Computed values

* CoIn₄Cu₅ (space group P3m1, No. 156), using the CoAg₄Cu₅ cell parameters: LDA density of states N(E) averaged over approximately E_F ± 0.2 eV 0.616 states/eV per atom, max. atomic spin moment m_s 0.000 μB
* MoPtCo (space group Cmmm): HISS+SOC density of states N(E) averaged over approximately E_F ± 0.2 eV 0.530 states/eV per atom
* FeIr4Cd3 (space group P4/mmm): r2SCAN+rVV10 density of states N(E) averaged over approximately E_F ± 0.2 eV 0.598 states/eV per atom, spin polarization near the Fermi level -6.36 %, max. atomic spin moment m_s 3.469 μB
* W2Mo2Ni (space group P1): r2SCAN density of states N(E) averaged over approximately E_F ± 0.2 eV 0.950 states/eV per atom
* TiPtAl₂ (space group P4/mmm, No. 123): TPSS density of states N(E) averaged over approximately E_F ± 0.2 eV 0.372 states/eV per atom, average Fermi velocity 4.064 10⁵ m/s
* AsSb (space group P6₃mc, No. 186): HSE12s density of states N(E) averaged over approximately E_F ± 0.2 eV 0.336 states/eV per atom, average Fermi velocity 4.461 10⁵ m/s
* Heusler TiCo₂Sn, +3% biaxial strain parallel to (110), zero out-of-plane strain: PBEsol density of states N(E) averaged over approximately E_F ± 0.2 eV 0.365 states/eV per atom, average Fermi velocity 2.939 10⁵ m/s, spin polarization near the Fermi level 53.79 %, max. atomic spin moment m_s 1.053 μB, strain energy 28.94 meV/atom, mean biaxial stress (tension positive) 10.95 GPa; vs experiment: unstrained TiCo2Sn (Fm-3m): ordered moment = 1.03 μB (for Co, Moment per Co)
* ZrMnZn₃Hg (space group R3m, No. 160), +1.6% strain applied along the [0001] axis: r2SCAN density of states N(E) averaged over approximately E_F ± 0.2 eV 0.624 states/eV per atom, spin polarization near the Fermi level -25.95 %, max. atomic spin moment m_s 3.838 μB
* Mo₂CoB₂ (space group Immm, No. 71): mBEEF density of states N(E) averaged over approximately E_F ± 0.2 eV 0.531 states/eV per atom
* Zr6RuS (space group P-1): PBEsol density of states N(E) averaged over approximately E_F ± 0.2 eV 0.656 states/eV per atom, Hill-averaged shear modulus G_H 45.74 GPa, Young's modulus E in the Hill approximation 121.4 GPa, isotropic Poisson ratio (VRH) 0.327, longitudinal sound velocity v_l (polycrystalline) 5.054 km s⁻¹, polycrystalline shear wave velocity 2.564 km s⁻¹
* Ca₂CdH₆ (space group I4/mmm, No. 139): WC density of states N(E) averaged over approximately E_F ± 0.2 eV 0.022 states/eV per atom
* Hf₅AlRh₄ (space group P4/mmm, No. 123): r2SCAN density of states N(E) averaged over approximately E_F ± 0.2 eV 0.753 states/eV per atom